In experiments on TlAgSe2 (P-31m), the volume is 28.01 Å³/atom (diffraction). Calculations on chalcopyrite TlAgSe2 with AM05 yield an average volume per atom of 28.8 Å³/atom. With MS-PBEl, we obtain for TiTaSi2As2 [#99] a near-Fermi-level density of states (DOS, window half-width ≈ 0.2 eV) of 0.254 states/eV per atom. Calculations on W6MoTa [#123] with mBEEF (remark: doubtful: the k-mesh, or the interpolation on it, may be too coarse) yield a near-Fermi-level density of states (DOS, window half-width ≈ 0.2 eV) of 0.380 states/eV per atom. Calculations on B3N2P [Imm2] with BLYP (remark: doubtful) yield a hole eff. mass (directional harmonic avg.) of 0.431 m0.